TaTiCo₄Al₂ (P4/mmm, no. 123)
functional: PBEsol+DMFT
highest long-lived on-site d-electron moment in the paramagnetic (PM) phase: 0.425 μ_B
largest instantaneous d-electron local moment: 1.579 μ_B
quasiparticle mass renormalisation: 1.797

La6Bi3PTe2 (C2/m)
functional: r2SCAN meta-GGA
formation energy per atom: -1.58 eV per atom

8H-SiC, biaxially strained by -1.6% in the (112̄0) plane
functional: TASK
directional harmonic mean hole mass ⟨1/mh*⟩⁻¹: 0.551 mₑ
observed: unstrained SiC (phase not stated): hole mass 1 m_e (mean value)

CoZr₄N₅ (I4/m, no. 87), ISPIN = 1
functional: vdW-DF2
density of electronic states g(E) within roughly 0.4 eV on either side of the Fermi level: 0.602 states/eV per atom

NaAlSe₂ (I4̄2d, no. 122), +0.8% uniaxial strain parallel to [110]
functional: HSE06 hybrid DFT
calculated band gap: 3.68 eV

C₆H₁₂N₂S₄ (P1̄, no. 2)
functional: TASK
remark: doubtful
directional harmonic mean hole mass ⟨1/mh*⟩⁻¹: 2.623 mₑ

Cu₄Ni₂SiGeO₁₀ (Cm, no. 8), +1.5% uniaxial strain parallel to [001]
functional: HSE06 hybrid DFT
magnetic moment per atom: 0.44 μB per atom

CdHg₃STe₃ (Amm2, no. 38)
functional: N12
V/N: 32.8 Å³/atom

KSeO₄ (P1̄, no. 2)
functional: DFT (PBEsol)
VRH shear modulus G: 8.66 GPa
VRH Young's modulus: 22.15 GPa
VRH Poisson's ratio: 0.279
longitudinal wave speed cL in a polycrystal: 3.132 km s⁻¹
S-wave velocity of the polycrystalline material: 1.735 km s⁻¹

Zr₆AgSn (Pm3̄, no. 200)
functional: PET-OMAD-S (machine-learned potential)
remark: without LO-TO splitting
top zone-centre optical mode: 209 cm-1

BiHfZr₂N₄ (P2/m, no. 10)
functional: DFT (PBEsol)
bulk modulus K: 195 GPa

Sc3SiS2 (Immm), +0.5% biaxial strain in the (001) plane
functional: r2SCAN meta-GGA
a-axis length: 3.758 Å
b-axis length: 5.327 Å
lattice constant c: 11.29 Å
density: 3.337 g/cm³
mean nearest-neighbour (NN) spacing: 2.654 Å
distance from sulfur to the closest atom in its first coordination shell: 2.664 Å

IrPd₂NiSi₄ (Pm, no. 6)
functional: r2SCAN meta-GGA
density: 8.545 g/cm³
mean nearest-neighbour (NN) spacing: 2.373 Å
a-axis length: 5.447 Å
b-axis length: 3.411 Å
lattice constant c: 6.025 Å
lattice angle β of the conventional cell: 90.00 °

Hf3Mo2C3N2 (I4/mmm)
functional: N12
density of electronic states g(E) within roughly 0.2 eV on either side of the Fermi level: 0.417 states/eV per atom

In₃S₄ (Fd3̄m, no. 227)
functional: WC
density of electronic states g(E) within roughly 0.4 eV on either side of the Fermi level: 0.332 states/eV per atom

CoAlGe (P4₂/mmc, no. 131)
functional: r2SCAN meta-GGA
density of electronic states g(E) within roughly 0.4 eV on either side of the Fermi level: 0.616 states/eV per atom
ΔE relative to the P4/nmm configuration: -43.69 meV per atom

ZnGeP2 (R3m)
functional: DFT (PBEsol)
V/N: 19.9 Å³/atom
observed: ZnGeP2 (I-42d): volume 20.05 Å³/atom (diffraction)

Sb (Im-3m), at 1 GPa
functional: r2SCAN meta-GGA
density of electronic states g(E) within roughly 0.2 eV on either side of the Fermi level: 0.584 states/eV per atom
average band velocity magnitude at EF: 14.98 10⁵ m/s

NbWMoS₆ (Cm, no. 8)
functional: r2SCAN+rVV10
V/N: 18.4 Å³/atom

InLiO (Pmmm), at 2.5 GPa
functional: SevenNet-l3i5 (machine-learned potential)
V/N: 13.1 Å³/atom

CoNiPd₄ (Amm2, no. 38)
functional: r2SCAN meta-GGA
V/N: 13.9 Å³/atom

TiIrGe (P-6m2)
functional: HSE06 hybrid DFT
bulk modulus K: 220 GPa

VPt₈ (I4/mmm, no. 139)
functional: DFT (PBEsol)
density of electronic states g(E) within roughly 0.2 eV on either side of the Fermi level: 1.008 states/eV per atom

TaNb₃S₈ (Imm2, no. 44), at a pressure of 1.5 GPa
functional: r2SCAN+D3(BJ)
density of electronic states g(E) within roughly 0.4 eV on either side of the Fermi level: 0.646 states/eV per atom

Ti₃NiRh₂ (P4/mmm, no. 123)
functional: TPSS
remark: doubtful: it includes the strain energy of another functional's geometry
formation energy per atom: -0.60 eV per atom

VFe₄AlSi₂ (R3m, no. 160), R3m configuration, 25% heteroatomic pairs
functional: HSE06 hybrid DFT
calculated band gap: 0.00 eV

Ba₂BiTaO₆ (C2/m, no. 12), uniaxial strain ∥ [010]: -4.5%, transverse dimensions constant
functional: DFT (PBEsol)
remark: doubtful: two programs disagree under PBEsol
E_strain: 23.23 meV per atom

C₇H₇ClO₄ (P1̄, no. 2), at a pressure of 1 GPa
functional: HSE06+D3(BJ)
remark: doubtful: the cell isn't fully relaxed
calculated direct band gap: 3.845 eV
directional harmonic mean hole mass ⟨1/mh*⟩⁻¹: 4.235 mₑ

SnS2 (Fd-3m), at 1 GPa
functional: PBEsol+D3(BJ)
V/N: 21.9 Å³/atom

C₃H₆N₈ (P1̄, no. 2), at a pressure of 2 GPa
functional: BEEF-vdW
calculated band gap: 4.05 eV

Co7RhNi2 (P3m1)
functional: DFT (PBEsol)
formation energy per atom: 0.04 eV per atom

Hf₂Zr₂CrN₅ (Immm, no. 71), ISPIN = 1
functional: HSE06 hybrid DFT
remark: doubtful: it includes the strain energy of another functional's geometry
E − E(FM start): 1678 meV per Cr atom